First-principles data

formula & symmetry & system & method & remark & result & lab value \\
\hline
A15 Nb3Al & Pm-3n & - & PW91 & - & cell volume per atom 18 Å^3/atom & - \\
libethenite (HCu2PO5) & - & Cl on the O site (ClO) (site 2 of 4), sublattice concentration 1/20 & r2SCAN meta-GGA & doubtful: the moment doesn't fit the electron count, so bands are partly filled on this k-mesh & net μ_spin per cell 6.427 Bohr magnetons; largest atomic spin magnetic moment 0.685 Bohr magnetons & - \\
ReSSe & P-3m1 & - & DFT-LDA & doubtful: it includes the strain energy of another functional's geometry & formation energy from the elements -0.3 eV atom⁻¹ & - \\
MnPdGe & P-62m & - & GGA-PBEsol & - & unit-cell parameter a 7.019 angstrom; lattice parameter c 2.999 angstrom; mass density 9.111 g/cm^3; avg. NN distance rNN 2.549 angstrom; shortest interatomic distance 2.493 angstrom & a = 6.639, c = 3.577 Å (diffraction) \\
AgAl & R-3m & (10-11) facet, thickness t = 5.1 Å & PW91 & - & E_vac − EF 4.1 eV & - \\
Mg2Zn4S3Te3 & Cm & Ga on the Zn site (GaZn) (next to 1 S and 3 Te), sublattice concentration 1/12 & GGA-PBEsol & - & substitution energy 1.1 eV & - \\
BP & I-4m2 & neutral P vacancy, under +1.6% of biaxial strain in the (001) plane, 32-atom cell & DFT-LDA & doubtful & net μ_spin per cell 0.449 Bohr magnetons; largest atomic spin magnetic moment 0.017 Bohr magnetons & - \\
PtAuZn2Ge2 & R3m & Al on the Ge site (AlGe) (next to 1 Au, 3 Pt and 6 Zn), sublattice concentration 1/8 & PET-OMat-S (machine-learned potential) & - & substitution energy -0.7 eV & - \\
BiInAsSb & R3m & (11-20) facet, thickness t = 4.1 Å & DFT-LDA & doubtful: it includes the strain energy of another functional's geometry & specific surface energy 0.4 J/m^2 & - \\
Sc3GaBAlN6 & Cm & - & GGA-PBEsol & - & average nearest-neighbor distance around Ga (CN = 4) 1.957 angstrom; average nearest-neighbor distance around B (CN = 4) 1.767 angstrom & - \\
Cd2As3P & C2 & - & GGA-PBEsol & - & calculated band gap Eg 0.4 eV & - \\
ZrSiTe & P4/nmm & two-dimensional (2D) nanosheet, 2-layer & HSE03 & - & E_vac − EF 5.1 eV & - \\